DFT results

Calculations on Cu3Au-type Ni<sub>3</sub>In with r²SCAN+rVV10 yield a cell volume per atom of 12.5 Å^3/atom.
With r2SCAN, we obtain for TaMo<sub>2</sub>VSi<sub>4</sub> in Pmm2 a cell volume per atom of 14.6 Å^3/atom.
Calculations on PtPd<sub>2</sub>Zn in Pmmm with r2SCAN yield a cell volume per atom of 14.6 Å^3/atom.
Calculations on HfNb<sub>3</sub>C<sub>2</sub>N<sub>2</sub> in Pmmm with r²SCAN+SOC yield a cell volume per atom of 11.3 Å^3/atom.
Calculations on MgCu<sub>4</sub>Sn in F-43m (biaxial ε<sub>∥</sub> = -1%, (001) plane) with PBEsol yield a cell volume per atom of 13.9 Å^3/atom.
Calculations on Ti<sub>3</sub>Mo<sub>5</sub> in Im-3m with r2SCAN yield a cell volume per atom of 15.6 Å^3/atom.
With PBEsol, we obtain for Al2CO in P-4m2 a cell volume per atom of 11.1 Å^3/atom.
With PET-MAD-S 1.6 (machine-learned potential), we obtain for L12 PdCu<sub>3</sub> in Pm-3m (pressure: 4.5 GPa) a cell volume per atom of 12.0 Å^3/atom. As measured, PdCu3 (Pm-3m) at ambient pressure has a volume of 12.56 Å³/atom (diffraction).
Calculations on Sr4SbPBr2 in I-4m2 (at 4 GPa) with r²SCAN+SOC yield a cell volume per atom of 30.7 Å^3/atom.
Calculations on MoNi<sub>5</sub> in Cmmm (pressure: 8 GPa) with r2SCAN yield a cell volume per atom of 10.9 Å^3/atom.
Calculations on SrCo<sub>2</sub>P<sub>2</sub> in P3<sub>2</sub>21 with r²SCAN+rVV10 yield a cell volume per atom of 15.9 Å^3/atom. As measured, SrCo2P2 (I4/mmm) has a volume of 16.71 Å³/atom (diffraction).
With LDA, we obtain for ZrTaB<sub>4</sub> in Immm a cell volume per atom of 9.3 Å^3/atom.
Calculations on Ta2TiCo9 in P-3m1 (-1.5% biaxial strain in the (0001) plane) with PET-MAD-S 1.6 (machine-learned potential) yield a cell volume per atom of 11.2 Å^3/atom.
With LDA, we obtain for TaZn<sub>6</sub>Al in P4/mmm a cell volume per atom of 14.1 Å^3/atom.
Calculations on magnesium thioaluminate in P-42m with PBEsol yield a cell volume per atom of 21.5 Å^3/atom. In experiments on MgAl2S4 (Pnma), the volume is 19.10 Å³/atom (diffraction).
With HSE06, we obtain for Mg<sub>3</sub>Ga in Pm-3m a cell volume per atom of 20.4 Å^3/atom.
Calculations on Cs<sub>2</sub>AgTaSe<sub>4</sub> in Fddd with PBEsol yield a cell volume per atom of 34.1 Å^3/atom.
Calculations on ordered ZrTe<sub>0.5</sub>Se<sub>0.5</sub> in Imma with vdW-DF3-opt1 yield a cell volume per atom of 22.9 Å^3/atom.
Calculations on BaSr<sub>2</sub>NiS<sub>4</sub> in C2/c with PBEsol (remark: not the ground state) yield a cell volume per atom of 24.9 Å^3/atom.
Calculations on Be2SnZn2Te5 in Imm2 with optB88-vdW yield a cell volume per atom of 28.6 Å^3/atom.
With HSE06, we obtain for NbTaCo in Imma a cell volume per atom of 15.5 Å^3/atom.
With PBEsol, we obtain for Hf<sub>2</sub>CP in P6<sub>3</sub>/mmc a cell volume per atom of 14.8 Å^3/atom.
With PBEsol, we obtain for SrMgSbH in P3m1 a cell volume per atom of 22.2 Å^3/atom.
With PBEsol0, we obtain for SrCaSn in F-43m a cell volume per atom of 38.3 Å^3/atom. In experiments on SrCaSn (Pnma), the volume is 35.12 Å³/atom (diffraction).